[PBE] BaLaAu10 (Pmmm): enthalpy of formation = -0.31 eV/atom
[r2SCAN] NaLuS2 (R-3m), +1.2% shear strain between [1-100] and [11-20]: calculated band gap = 2.65 eV
[PBE] MgCd₂HgSe₄ (Pmm2), -1.5% strain applied along the [010] axis: first-shell Hg bond distance (max.) = 2.705 Å, average transverse strain = 0.504 %
[PBE] α-GaPO₄ (P3₁21), strained +1.5% in shear between [11̄00] and [0001]: calculated band gap = 4.40 eV; vs experimental value: unstrained GaPO4 (P3121): band gap = 7.1 eV
[PBE+rVV10L] BiTeI, sheet: lowest Γ-point phonon frequency excluding acoustic modes (imaginary reported as negative) = 61.48 cm-1
[SCAN] K₄ZnP₂ (R3̄m), strained +1.5% in shear between [0001] and [11̄00]: electron band mass = 0.29 m_e
[LDA] BaSrZr₂O₆ (R3m): electron band mass = 0.56 m_e
[CHGNet 0.3.0 (machine-learned potential)] InGaTe₂ (I4/mcm): lowest Γ-point phonon frequency excluding acoustic modes (imaginary reported as negative) = -36.64 cm-1
[r2SCAN+D3(BJ)] CrO₃ (Ama2), +3% strain along [100], no Poisson relaxation (remark: doubtful): directionally averaged hole effective mass (harmonic mean) = 2.213 m_e
[PET-OMAD-S (machine-learned potential)] A15 Nb₃Ir, -2.4% biaxial strain parallel to (001): strain energy Es = 25.16 meV per atom, mean in-plane stress σ∥ (positive = tensile) = -10.56 GPa
[PBEsol+D3] Mg4TeSe3 (P-43m): enthalpy of formation = -1.11 eV/atom
[HSE03] GeSi₂O₆ (C2), +1.6% strain applied along the [100] axis: calculated band gap = 6.35 eV
[PET-OMAD-S (machine-learned potential)] LaRu₃Si₂ (P6/mmm), -1.2% biaxial strain parallel to (0001): strain energy Es = 5.184 meV per atom, mean in-plane stress σ∥ (positive = tensile) = -3.503 GPa
[PBEsol] CdTe, strained +1.5% in shear between [110] and [001]: average nearest-neighbour interatomic distance = 2.808 Å, minimum distance from Cd to its nearest neighbors = 2.808 Å, first-shell Cd bond distance (max.) = 2.815 Å
[SevenNet-l3i5 (machine-learned potential)] Pb2TiMnO6 (P4/mmm): B0 = 155 GPa
[SevenNet-0 (machine-learned potential)] fluorite TiO₂ (Fm3̄m): B0 = 264 GPa; vs experimental value: TiO2 (rutile, P42/mnm): bulk modulus = 203 GPa (isothermal, pressure derivative assumed 4, static compression)